First-principles data

compound & symmetry & system & method & remark & result & observed \\
\hline
α-SnCN2H5I3 & Amm2 & +3% uniaxial strain along [010] & GGA-PBEsol & - & calculated band gap 0.72 eV & - \\
Ge7Si3 & R3m & - & GFN1-xTB (tight binding) & doubtful: the gap is so narrow that the bands may be inverted & hole mass (harmonic mean over directions) 0.100 m_e & - \\
CuCo$_{2}$InO$_{4}$ & C2/m & (001) biaxial strain, ε$_{∥}$ = +2%, ε$_{⊥}$ = 0 & PET-OMat-S (machine-learned potential) & - & energy relative to the unstrained cell 9.888 meV/atom; mean in-plane stress, positive in tension 6.904 GPa & - \\
Mn$_{3}$ZnN & Pm$\bar{3}$m & (001) biaxial strain, ε$_{∥}$ = -3%, ε$_{⊥}$ = 0 & GGA-PBEsol & - & density of states within about 0.2 eV of the Fermi level 0.787 states/eV per atom; spin polarisation near the Fermi level -11.05 %; largest spin moment on one atom 1.106 μB; energy relative to the unstrained cell 41.57 meV/atom; mean in-plane stress, positive in tension -22.19 GPa & unstrained Mn3ZnN (cubic, Pm-3m): ordered moment = 0.617 μB (for Mn, 4.2 K, Mn I site) \\
Ge$_{4}$Si & Imma & (010) plane strained biaxially by -3% & Tersoff (force field) & - & energy relative to the unstrained cell 24.20 meV/atom; mean in-plane stress, positive in tension -6.122 GPa & - \\
MgCdGeSiO$_{6}$ & R3 & (0001) biaxial strain, ε$_{∥}$ = +3%, ε$_{⊥}$ = 0 & GGA-PBEsol & - & calculated band gap 2.49 eV & - \\
Mg$_{6}$ZnO$_{7}$ & R$\bar{3}$m & - & GGA-PBEsol & - & lowest optical phonon at the zone centre (negative if imaginary) 92.27 cm⁻¹; mean electronic relative permittivity 3.395; long-wavelength refractive index (mean over directions) 1.843; birefringence (extraordinary less ordinary index) -0.013 & - \\
sarcopside-type Ni$_{3}$P$_{2}$O$_{8}$ & P2$_{1}$/c & uniaxial strain ∥ [010]: +2% & GGA-PBEsol & - & uniaxial stress, positive in tension 3.607 GPa & - \\
BaHCl & P6$_{3}$/mmc & at the lattice parameters of SrHCl & GGA-PBE & - & calculated smallest direct gap 4.015 eV & - \\
fluorite-type Al2Cu & Fm-3m & +3% biaxial strain in the (001) plane, other dimensions held & PET-OMat-S (machine-learned potential) & - & energy relative to the unstrained cell 17.15 meV/atom; mean in-plane stress, positive in tension 5.325 GPa & - \\
Hf$_{6}$BSnSi & P$\bar{6}$ & - & revPBE & - & formation energy -0.47 eV per atom & - \\
Li3PAs2Cl2 & Fmm2 & at 3 GPa & GGA-PBEsol & doubtful & density of states within about 0.2 eV of the Fermi level 0.159 states/eV per atom & - \\
SnPtS2Se2 & P2/m & - & PBE+D3(BJ) & - & lattice constant a 5.420 Å; lattice constant b 3.734 Å; lattice constant c 6.404 Å; density 6.866 g/cm³; mean distance to the nearest neighbour 2.478 Å; β of the conventional cell 91.09 ° & - \\
Al2S3 & R3 & - & GGA-PBEsol & - & static dielectric constant 9.5 & - \\
NiSb & F$\bar{4}$3m & - & RPBE & doubtful: it includes the strain energy of another functional's geometry & energy relative to the P63/mmc structure 420.2 meV/atom & - \\
Ta$_{5}$NbC$_{6}$ & P$\bar{6}$ & at a pressure of 3 GPa & GGA-PBE & - & density of states within about 0.4 eV of the Fermi level 0.504 states/eV per atom & - \\
GaP & R-3m & - & GFN1-xTB (tight binding) & - & bulk modulus 59 GPa & GaP (cubic, F-43m): bulk modulus = 89 GPa \\
CoCu3 & Pmmm & - & r²SCAN & - & calculated band gap 0.00 eV & - \\
Ta2SSe3 & P3m1 & - & LDA & doubtful: it includes the strain energy of another functional's geometry & formation energy -0.93 eV per atom & - \\
MgS & P3m1 & (0001) biaxial strain, ε$_{∥}$ = +2%, ε$_{⊥}$ = 0 & r²SCAN & without LO-TO splitting & highest zone-center phonon 408 cm⁻¹ & unstrained MgS (Fm-3m): highest zone-centre phonon = 240 cm⁻¹ (infrared spectroscopy) \\
Ge3BrI5 & P3m1 & - & LDA & - & calculated smallest direct gap 1.536 eV & - \\
CH & P-3m1 & +3% shear strain between [11-20] and [1-100] & non-SCC DFTB (tight binding) & - & calculated smallest direct gap 10.54 eV & - \\
AlCl3 & - & nanosheet, -2% in-plane biaxial strain & PET-MAD-S 1.6+D3(BJ) (machine-learned potential) & - & energy relative to the unstrained cell 5.981 meV/atom; mean in-plane stress, positive in tension -1.309 N/m & - \\
BaSrSnPbO$_{6}$ & Pmm2 & - & GGA-PBE & - & density of states within about 0.2 eV of the Fermi level 0.051 states/eV per atom & - \\